DFT results

When ZrVS4 (P-6m2) is calculated with LDA (remark: doubtful), the net moment is 0.07 μB/atom.
When ordered Ba1.5Sr0.5ZrNbO6 (I4mm) (uniaxial [001] strain of +1%) is calculated with PBE, the density of states within about 0.4 eV of the Fermi level is 0.198 states/eV per atom.
We ran PBEsol on PdTeSe (P21/c) and found that its calculated band gap is 0.00 eV.
When SiTeI2 (C2/m) is calculated with rev-vdW-DF2 (remark: doubtful), the density of states within about 0.2 eV of the Fermi level is 0.285 states/eV per atom.
We ran PET-MAD-S 1.6 (machine-learned potential) on TiWO5 (titanium tungsten oxide) (Amm2) and found that its lowest optical phonon at the zone centre (negative if imaginary) is -386.3 cm⁻¹.
We ran r2SCAN on ThRh2Si2 (thorium rhodium silicide) (I4/mmm) and found that its volume is 17.0 Å³/atom.
We ran PBE+D3 on LaAlSi (lanthanum aluminum silicide) (I41md) (remark: without LO-TO splitting) and found that its top optical phonon is 429 cm-1. Experiment gives LaAlSi (I41md) a highest zone-centre phonon of 422 cm⁻¹ (body-centered tetragonal, LaPtGe-type, single crystal, 300 K, polarized Raman spectroscopy).
We ran HSE06@PBE on half-Heusler LiMgP (F-43m) and found that its calculated smallest direct gap is 3.350 eV.
We ran SevenNet-l3i5+D3(BJ) (machine-learned potential) on Fe2P-type barium chloride (remark: without LO-TO splitting) and found that its top optical phonon is 218 cm-1.
When rock-salt ZrN (Fm-3m) is calculated with revTPSS, the density of states within about 0.2 eV of the Fermi level is 0.333 states/eV per atom and the mean Fermi velocity is 10.22 10⁵ m/s.
We ran MACE-MPA-0 (machine-learned potential) on Ga4AlBP6 (Cm) (remark: without LO-TO splitting) and found that its top optical phonon is 501 cm-1.
We ran SevenNet-0 (machine-learned potential) on Fe5Co2Pd2Ni intermetallic (Amm2) and found that its energy of formation is -0.02 eV/atom.